First-principles data

Within r2SCAN meta-GGA, InMnCuSe<sub>3</sub> in No. 8 is found to have a highest magnetic moment on any atom of 4.24 Bohr magnetons, a saturation magnetization of 0.00 T and a FM stabilisation energy against the most favourable competing order of -40 meV per magnetic atom. MoWOBr<sub>3</sub>Cl<sub>4</sub> in No. 1 was studied in r²SCAN+rVV10, where its highest magnetic moment on any atom equals 2.18 Bohr magnetons and its saturation magnetization equals 0.12 T. Within r²SCAN+U, Fe<sub>2</sub>MgO<sub>3</sub> in No. 5 is found to have a highest magnetic moment on any atom of 3.39 Bohr magnetons, a saturation magnetization of 0.00 T and a FM stabilisation energy against the most favourable competing order of -32 meV per magnetic atom. Fe<sub>3</sub>ReNb<sub>3</sub> in No. 191 was studied in r2SCAN meta-GGA, where its highest magnetic moment on any atom equals 2.44 Bohr magnetons, its saturation magnetization equals 0.00 T, its spin polarization ratio at the Fermi energy (absolute value) equals 0.0 % and its FM stabilisation energy against the most favourable competing order equals -40 meV per magnetic atom. Ni<sub>2</sub>KGeO<sub>6</sub> in No. 63 was studied in r²SCAN+rVV10 (remark: the magnetic order is undecided), where its highest magnetic moment on any atom equals 0.48 Bohr magnetons, its saturation magnetization equals 0.09 T, its spin polarization ratio at the Fermi energy (absolute value) equals 100 % and its FM stabilisation energy against the most favourable competing order equals 0.0 meV per magnetic atom. BiNi<sub>2</sub>MgY<sub>4</sub>F in No. 140 was studied in r2SCAN meta-GGA (remark: the magnetic order is undecided), where its highest magnetic moment on any atom equals 0.10 Bohr magnetons, its saturation magnetization equals 0.10 T, its spin polarization ratio at the Fermi energy (absolute value) equals 5 % and its FM stabilisation energy against the most favourable competing order equals 3.7 meV per magnetic atom. Within r²SCAN+U, Li7Fe7Mo2O16 in C2/m is found to have a highest magnetic moment on any atom of 3.97 Bohr magnetons, a saturation magnetization of 0.42 T and a FM stabilisation energy against the most favourable competing order of -49.7 meV per magnetic atom. FeLaI<sub>5</sub>Br in No. 1 was studied in r²SCAN+rVV10, where its highest magnetic moment on any atom equals 3.85 Bohr magnetons, its saturation magnetization equals 0.00 T and its FM stabilisation energy against the most favourable competing order equals -11 meV per magnetic atom. double perovskite OsMgCa<sub>2</sub>O<sub>6</sub> was studied in r2SCAN meta-GGA, where its highest magnetic moment on any atom equals 0.91 Bohr magnetons, its saturation magnetization equals 0.20 T, its spin polarization ratio at the Fermi energy (absolute value) equals 100 % and its FM stabilisation energy against the most favourable competing order equals 10 meV per magnetic atom. Within r2SCAN meta-GGA, perovskite VKF<sub>3</sub> is found to have a highest magnetic moment on any atom of 2.24 Bohr magnetons, a saturation magnetization of 0.00 T and a FM stabilisation energy against the most favourable competing order of -48 meV per magnetic atom. Within r²SCAN+U, ReMnBr<sub>6</sub> in No. 189 is found to have a highest magnetic moment on any atom of 4.44 Bohr magnetons, a saturation magnetization of 0.00 T and a FM stabilisation energy against the most favourable competing order of -201.4 meV per magnetic atom. Within r2SCAN meta-GGA, RuMn<sub>3</sub> in No. 225 is found to have a highest magnetic moment on any atom of 3.73 Bohr magnetons, a saturation magnetization of 0.88 T, a spin polarization ratio at the Fermi energy (absolute value) of 13 % and a FM stabilisation energy against the most favourable competing order of -323.7 meV per magnetic atom. FeNaO<sub>2</sub> in No. 122 was studied in PBE+U, where its highest magnetic moment on any atom equals 3.59 Bohr magnetons, its saturation magnetization equals 0.00 T and its FM stabilisation energy against the most favourable competing order equals -340 meV per magnetic atom. In the lab, FeNaO2 (R-3m) shows a saturation moment per atom of 1.25 μB (in a saturating field, pulsed-field magnetization to 25 T). In the lab, FeNaO2 (β, Pna21) shows an ordered moment of 4.2 μB (for Fe, 290 K). MgEuLiF<sub>5</sub> in No. 38 was studied in r2SCAN meta-GGA (remark: the magnetic order is undecided), where its highest magnetic moment on any atom equals 6.79 Bohr magnetons, its saturation magnetization equals 0.89 T and its FM stabilisation energy against the most favourable competing order equals 0.0 meV per magnetic atom. Within r²SCAN+U, V<sub>3</sub>Ra<sub>2</sub>Cs<sub>2</sub>F<sub>12</sub> in No. 148 (remark: the magnetic order is undecided) is found to have a highest magnetic moment on any atom of 2.21 Bohr magnetons, a saturation magnetization of 0.11 T and a FM stabilisation energy against the most favourable competing order of -101 meV per magnetic atom. Co<sub>4</sub>TaSc<sub>3</sub> in No. 229 was studied in DFT (PBE), where its highest magnetic moment on any atom equals 0.81 Bohr magnetons, its saturation magnetization equals 0.21 T, its spin polarization ratio at the Fermi energy (absolute value) equals 62 % and its FM stabilisation energy against the most favourable competing order equals 34 meV per magnetic atom. Within r2SCAN meta-GGA, PtXeF<sub>6</sub> in No. 2 is found to have a highest magnetic moment on any atom of 0.55 Bohr magnetons, a saturation magnetization of 0.16 T, a spin polarization ratio at the Fermi energy (absolute value) of 100 % and a FM stabilisation energy against the most favourable competing order of 3 meV per magnetic atom. Within r²SCAN+U, V<sub>3</sub>Cr<sub>2</sub>O<sub>6</sub> in No. 5 is found to have a highest magnetic moment on any atom of 2.58 Bohr magnetons, a saturation magnetization of 0.00 T, a spin polarization ratio at the Fermi energy (absolute value) of 0.0 % and a FM stabilisation energy against the most favourable competing order of -178 meV per magnetic atom. Ni<sub>2</sub>FeMgB<sub>2</sub> in No. 171 was studied in r2SCAN meta-GGA, where its highest magnetic moment on any atom equals 1.78 Bohr magnetons, its saturation magnetization equals 0.00 T, its spin polarization ratio at the Fermi energy (absolute value) equals 0.0 % and its FM stabilisation energy against the most favourable competing order equals -18 meV per magnetic atom. Fe<sub>3</sub>Li<sub>5</sub>Si<sub>2</sub>O<sub>10</sub> in No. 1 was studied in r²SCAN+U (remark: the magnetic order is undecided), where its highest magnetic moment on any atom equals 3.90 Bohr magnetons, its saturation magnetization equals 0.00 T and its FM stabilisation energy against the most favourable competing order equals -14 meV per magnetic atom. Within r²SCAN+U, Mn<sub>2</sub>F<sub>3</sub> in No. 162 is found to have a highest magnetic moment on any atom of 4.26 Bohr magnetons, a saturation magnetization of 0.00 T and a FM stabilisation energy against the most favourable competing order of -81 meV per magnetic atom. Within r²SCAN+U, Mn<sub>2</sub>CoTeO<sub>6</sub> in No. 146 is found to have a highest magnetic moment on any atom of 4.18 Bohr magnetons, a saturation magnetization of 0.31 T and a FM stabilisation energy against the most favourable competing order of -27 meV per magnetic atom. Within r²SCAN+rVV10, CoCl<sub>2</sub> in No. 74 is found to have a highest magnetic moment on any atom of 2.60 Bohr magnetons, a saturation magnetization of 0.57 T and a FM stabilisation energy against the most favourable competing order of 7 meV per magnetic atom. As measured, CoCl2 (rhombohedral, R-3m) has an ordered moment of 3.1 μB (for Co, neutron diffraction). Within r2SCAN meta-GGA, MnNa<sub>2</sub>S<sub>2</sub> in No. 72 is found to have a highest magnetic moment on any atom of 3.96 Bohr magnetons, a saturation magnetization of 0.00 T and a FM stabilisation energy against the most favourable competing order of -280 meV per magnetic atom. Within DFT (PBE), RbNbCl3 in P63/mmc is found to have a highest magnetic moment on any atom of 1.12 Bohr magnetons, a saturation magnetization of 0.00 T and a FM stabilisation energy against the most favourable competing order of -132 meV per magnetic atom. Mn<sub>3</sub>Rb<sub>2</sub>S<sub>4</sub> in No. 72 was studied in r²SCAN+rVV10, where its highest magnetic moment on any atom equals 4.07 Bohr magnetons, its saturation magnetization equals 0.00 T and its FM stabilisation energy against the most favourable competing order equals -319 meV per magnetic atom. Cu<sub>2</sub>BiTlO<sub>4</sub> in No. 44 was studied in r²SCAN+rVV10, where its highest magnetic moment on any atom equals 0.55 Bohr magnetons, its saturation magnetization equals 0.00 T and its FM stabilisation energy against the most favourable competing order equals -71 meV per magnetic atom. Within DFT (PBE), Hg<sub>2</sub>EuNa<sub>2</sub> in No. 164 is found to have a highest magnetic moment on any atom of 6.91 Bohr magnetons, a saturation magnetization of 0.00 T, a spin polarization ratio at the Fermi energy (absolute value) of 0.0 % and a FM stabilisation energy against the most favourable competing order of -2 meV per magnetic atom. FeBa<sub>2</sub>RaO<sub>5</sub> in No. 140 was studied in r2SCAN meta-GGA, where its highest magnetic moment on any atom equals 2.82 Bohr magnetons, its saturation magnetization equals 0.00 T and its FM stabilisation energy against the most favourable competing order equals -4 meV per magnetic atom. NiMn<sub>2</sub>Li<sub>3</sub>P<sub>3</sub> in No. 129 was studied in r2SCAN meta-GGA, where its highest magnetic moment on any atom equals 3.78 Bohr magnetons, its saturation magnetization equals 0.00 T, its spin polarization ratio at the Fermi energy (absolute value) equals 0.0 % and its FM stabilisation energy against the most favourable competing order equals -562.3 meV per magnetic atom. SnNbMn<sub>2</sub> in No. 131 was studied in r2SCAN meta-GGA, where its highest magnetic moment on any atom equals 3.63 Bohr magnetons, its saturation magnetization equals 0.00 T, its spin polarization ratio at the Fermi energy (absolute value) equals 0.0 % and its FM stabilisation energy against the most favourable competing order equals -49 meV per magnetic atom. Ba2CuHgO4 in P4/mmm was studied in r2SCAN meta-GGA, where its highest magnetic moment on any atom equals 0.48 Bohr magnetons, its saturation magnetization equals 0.00 T and its FM stabilisation energy against the most favourable competing order equals -52 meV per magnetic atom.